TlCdCl3 (Pnma): calculated and measured properties

### Volume
| source | value | notes |
|---|---|---|
| r²SCAN | 26.68 Å³/atom | calculated |
| GGA-PBE | 28.3 Å³/atom | calculated |
| r2SCAN+rVV10 | 25.73 Å³/atom | calculated |
| HSE06+D3 | 26.43 Å³/atom | calculated |
| r2SCANh | 26.67 Å³/atom | calculated |
| experiment | 26.44 Å³/atom | diffraction |